Calculated properties

crystal & symmetry & system & method & remark & result & expt. \\
\hline
AsGa$_{3}$In$_{2}$P$_{4}$ & Imm2 & - & PET-OMat-S+D3(BJ) (machine-learned potential) & - & lowest optical phonon at the zone centre (negative if imaginary) 54.13 cm⁻¹ & - \\
NbO$_{6}$Sr$_{2}$Ti & P4/mmm & - & GGA-PBE & doubtful: it includes the strain energy of another functional's geometry & energy of formation -3.0 eV per atom & - \\
L12 GeNi$_{3}$ & - & - & PW91 & - & volume 11 Å³ per atom & - \\
Na2Ag2SeTe & P4mm & - & revPBE & - & calculated band gap 0.3 eV & - \\
CaO$_{6}$SrTi$_{2}$ & P4/mmm & - & GGA-PBE & doubtful & hole mass (harmonic mean over directions) 1.183 m_e & - \\
Hf3Ti4N7 & R-3m & at 16 GPa & SCAN & - & density of states within about 0.4 eV of the Fermi level 0.340 states/eV per atom & - \\
S$_{2}$Se$_{3}$TeZn$_{6}$ & P3m1 & sheared by +4.5% between the [0001] and [1$\bar{1}$00] axes & revPBE+D3(BJ) & - & mean electron mass 0.13 electron masses & - \\
CsCl-type cesium bromide & Pm$\bar{3}$m & pressurized to 4 GPa & PBE+D3(BJ) & - & hole mass (harmonic mean over directions) 0.870 m_e & - \\
AgOSY & Pmm2 & - & GGA-PBEsol & - & mean electron mass 0.58 electron masses & - \\
CSi$_{9}$ & I$\bar{4}$ & - & GFN1-xTB (tight binding) & - & bulk modulus 104 GPa & - \\
α-GeSe & Pnma & +1.5% uniaxial strain along [001] & r2SCAN+rVV10 & - & volume 24 Å³ per atom & unstrained GeSe (Pnma): volume = 22.91 Å³/atom (diffraction) \\
double perovskite La$_{2}$LiO$_{6}$Ru & - & -0.75% equibiaxial strain in (010) & GGA-PBE & - & lattice constant a 5.522 Å; lattice constant b 5.838 Å; lattice constant c 9.553 Å; density 6.356 g/cm³; mean distance to the nearest neighbour 2.069 Å; shortest distance from Ru to its first shell of neighbours 1.965 Å & La2LiO6Ru (P21/c): a = 5.556, b = 5.598 Å (powder, 300 K, neutron diffraction, on the paper's own axes) \\
tetragonal ordered Al$_{0.5}$Ga$_{0.5}$Bi & P$\bar{4}$m2 & - & GGA-PBEsol & - & volume 27 Å³ per atom & - \\
AuCuO$_{2}$Rb$_{6}$ & P$\bar{6}$m2 & - & PBE0 & - & calculated band gap 2.7 eV & - \\
C$_{6}$Ta$_{2}$VW$_{3}$ & Cm & -1% equibiaxial strain in (010) & r²SCAN & - & longest distance from V to its first shell of neighbours 2.211 Å; strain normal to the (010) plane 0.370 % & - \\
HfO$_{6}$TiZr & P3m1 & - & GGA-PBE & - & hole mass (harmonic mean over directions) 0.722 m_e & - \\